[r2SCAN+D4] cobalt triphosphide skutterudite: a = 7.664 Å; vs expt.: a = 7.706 Å (skutterudite)
[revPBE+D3] BaFeF4 (Cmc21): a = 4.341 Å, b = 15.138 Å, lattice constant c = 5.794 Å; vs expt.: a = 4.24 Å (on the paper's own axes)
[PBE0] molybdenum borocarbide (Mo2BC) (Cmcm): θD = 757 K; vs expt.: Debye temperature 529 K (orthorhombic, polycrystal, calorimetric, computed per mole of Mo atoms, not per all atoms)
[revPBE] full-Heusler InHfPd2: enthalpy of formation = -0.66 eV atom⁻¹
[optB88-vdW] GaPd2 (Pnma): a = 5.627 Å, b = 4.081 Å, lattice constant c = 7.873 Å; vs expt.: a = 5.483, b = 4.056, c = 7.786 Å (295 K, diffraction, on the paper's own axes)
[vdW-DF-cx] C14 Mn2Sc: a = 4.825 Å, lattice constant c = 8.001 Å; vs expt.: a = 5.03, c = 8.19 Å (MgZn2 type (C14))
[optB88-vdW] scheelite-type BaWO4 (I41/a) (remark: without LO-TO splitting): ω_max(Γ) = 908 cm⁻¹; vs expt.: highest zone-centre phonon 925 cm⁻¹ (spontaneous Raman)
[DFT-PBE] cubic scandium(III) oxide (Ia-3): C33 = 266 GPa, C44 = 84.3 GPa, C66 = 84.3 GPa
[HISS] PdAg2O2 (Immm), structure relaxed at the r²SCAN level: calculated energy band gap = 1.75 eV
[r2SCAN+rVV10, harmonic] tetragonal BiOCl (P4/nmm) (remark: without LO-TO splitting): ω_max(Γ) = 487 cm⁻¹
[DFT (r2SCAN)] manganese metasilicate (MnSiO3) (P2_1/c): a = 9.537 Å, b = 9.301 Å, lattice constant c = 5.340 Å, β = 102.33 deg
[LAK] Ruddlesden-Popper strontium orthotitanate (I4/mmm): a = 3.915 Å, lattice constant c = 12.716 Å; vs expt.: a = 3.88, c = 12.6 Å (K2NiF4 type, X-ray diffraction)
[PBE0] Tl3PS4 (Pnma): calculated energy band gap = 3.71 eV; vs expt.: band gap 2.0 eV (from S K emission and absorption edges, error 0.2 eV, X-ray emission and absorption)
[BLYP] nickel orthotellurate (Ni3TeO6) (R3): enthalpy of formation = -0.82 eV atom⁻¹; vs expt.: formation enthalpy -1265 kJ/mol (powder, 298 K, transpiration vapour pressure)
[r2SCAN+D3] C16 NiZr2: total magnetic moment per atom = 0.00 μB/atom
[DFT-PBEsol] gamma′-tetrairon nitride (Pm-3m): enthalpy of formation = -0.07 eV atom⁻¹; vs expt.: formation enthalpy -10.9 kJ/mol (at 298 K)
[B3LYP] alpha-sodium thioantimonate: calculated energy band gap = 3.36 eV
[r2SCAN+rVV10] rock-salt silver monofluoride: a = 4.885 Å; vs expt.: a = 4.92 Å (rocksalt, 298 K)
[r2SCAN+rVV10] orthorhombic TiYO3: a = 5.701 Å, b = 7.571 Å, lattice constant c = 5.288 Å; vs expt.: a = 5.672 Å (295 K, X-ray diffraction, on the paper's own axes)
[DFT (r2SCAN)] half-Heusler SnPtMn (F-43m): enthalpy of formation = -0.56 eV atom⁻¹
[vdW-DF-cx] GaZr2 (I4/mcm): volume = 19.8 A^3/atom; vs expt.: volume 20.39 Å³/atom (diffraction)
[MS2] zinc-blende ZnS: bulk modulus B0 = 80 GPa; vs expt.: bulk modulus 75.2 GPa (sphalerite, isotropic polycrystal average)
[DFT-PBEsol] Heusler AlHfNi2: enthalpy of formation = -0.65 eV atom⁻¹; vs expt.: formation enthalpy -232.8 kJ/mol (high-temperature direct synthesis calorimetry)
[hybrid DFT (HSE06)] thortveitite-type manganous pyrophosphate (C2/m), using r2SCAN+D4 cell and atomic positions (remark: on the structure from r²SCAN+D4, of the electrons alone, at long wavelengths): RI = 1.71, linear birefringence = 0.0267; vs expt.: refractive index 1.695 (at 589 nm)
[DFT (LDA)] dilithium tetraborate (Li2B4O7) (I4_1cd): C33 = 46.1 GPa, C44 = 54.3 GPa, C66 = 56.0 GPa; vs expt.: C33 55.4 GPa (tetragonal), C44 57.3 GPa (tetragonal), C66 46 GPa (single crystal)
[revPBE] Al5Co2 (P6_3/mmc): spin magnetic moment of Co = 0.00 μ_B
[rev-vdW-DF2] KSi2P3 (C2/c): a = 10.159 Å, b = 10.158 Å, lattice constant c = 21.050 Å, β = 96.93 deg
[RPBE] brownmillerite-type Co2Sr2O5 (Ima2): spin magnetic moment of Co = 2.46 μ_B, spin magnetic moment of O = 0.33 μ_B; vs expt.: ordered moment 3.12 μB (for Co, give or take 0.13, the larger of two, on the octahedral site, at 10 K, by neutron diffraction, on a powder)
[r2SCANh] Sc5Si3 (P6_3/mcm): enthalpy of formation = -0.82 eV atom⁻¹; vs expt.: formation enthalpy -719.1 kJ/mol (solute-solvent drop calorimetry at 1473 K)
[r2SCAN+D3] Ti2Na2Sb2O (I4/mmm): enthalpy of formation = -1.27 eV atom⁻¹
[r2SCANh] zircon-type thulium orthophosphate (remark: 4f levels left out): calculated energy band gap = 7.99 eV
[SCAN] Nb (Im-3m): bulk modulus B0 = 178 GPa; vs expt.: bulk modulus 171.8 GPa (single crystal, from measured elastic constants)